* PbBi4S7 in P-3m1: r²SCAN+rVV10 volume 26.1 Å3/atom
* CaUO4 in R-3m: r²SCAN+rVV10 B0 159 GPa
* Sr24AgSi7O8 in Pm: r²SCAN+rVV10 site magnetic moment (max.) 0.21 Bohr magnetons, net magnetization 0.00 T, lowest energy among non-FM spin configurations, referenced to FM -48 meV per magnetic atom
* CsK2In2AlSe6 in C2: r²SCAN+rVV10 ΔEf -1.18 eV per atom
* YNiSi3 in Cmmm: r2SCAN volume 16.2 Å3/atom [expt.: YNiSi3 (Amm2): volume 16.59 Å³/atom (diffraction)]
* Li9Co8Al19 in P-31m, compare: mixture: PBEsol against the same mixture relaxed again energy above the competing phase assemblage at the GGA-PBEsol level 27 meV/atom
* In3Nb4O8 in P-6m2: r²SCAN+rVV10 volume 14.4 Å3/atom
* TaW2Pd in P4/mmm: r2SCAN calculated density 16.91 g/cm3, decomposition energy (negative if stable) 28 meV/atom, cohesive energy (E_coh) 7.19 eV per atom, density of states at the Fermi level 0.38 per eV per atom
* Ir3Si4 in Pnma: r2SCAN rigidity modulus 109 GPa, elastic modulus (E) 279 GPa
* AgCuSnTe3 in P2_1/m: r²SCAN+rVV10 net spin moment 0.00 μB/atom
* NiAlSi in P3m1, (11-20) face, no spin: r2SCAN surface energy γ 1.75 J m-2
* YAlO3 in C2/c: r2SCAN static dielectric constant ε0 24.8 [expt.: YAlO3 (orthorhombic, Pnma): static permittivity 16 (at 1 MHz)]
* PbGe51 in R3, (3-1-21) surface: r2SCAN (remark: may be polar) surface energy γ 1.13 J m-2
* BaLa2CdSe5 in I4/mcm, (001) face: r²SCAN+rVV10 surface energy γ 0.67 J m-2
* Cu3VSe4 in I-42m: r2SCAN net spin moment 0.00 μB/atom
* Rb6Cu3MnTa2Se4S8 in Fddd, (001) face: r2SCAN ionization potential (IP) 4.11 eV
* Pb16PdZr3Ti12O48 in Pm: r²SCANh theoretical band gap 2.75 eV
* GeSi4As in I41/a: r²SCAN+D4 volume 20.9 Å3/atom
* Mg2Zn3As2Te2 in P-421m: r²SCAN+rVV10 ΔEf -0.51 eV per atom
* Ga3Ge2As3 in I2_13: r²SCAN+rVV10 rigidity modulus 47 GPa, elastic modulus (E) 115 GPa
* SiC in Aem2: r²SCAN, without spin-orbit coupling, over all directions me* 0.39 m_e [expt.: SiC (phase not stated): electron mass 0.6 m_e (mean value)]
* Ti3S4 in P-3m1: r²SCAN+rVV10 (remark: the magnetic order is undecided) net spin moment 0.00 μB/atom
* Ti2MnCu2Cd2 in I4/mmm, (001) face, slab: large: RPBE energy of hydrogen adsorption with the revised Perdew–Burke–Ernzerhof (RPBE) functional 0.49 eV
* Fe7Ge4 in R-3m: r2SCAN (remark: the magnetic order is undecided) site magnetic moment (max.) 2.99 Bohr magnetons, net magnetization 0.00 T, absolute DOS spin polarization at EF 0.00 %, lowest energy among non-FM spin configurations, referenced to FM -10 meV per magnetic atom